(NH4)3RbSn4Cl8F4 [P1] by HSEsol → calculated band gap 3.78 eV
cobalt aluminum oxide [Fd-3m] by r2SCANh → calculated band gap 4.07 eV [expt.: CoAl2O4 (Fd-3m): band gap = 3.9 eV (powder, nanostructure, diffuse reflectance)]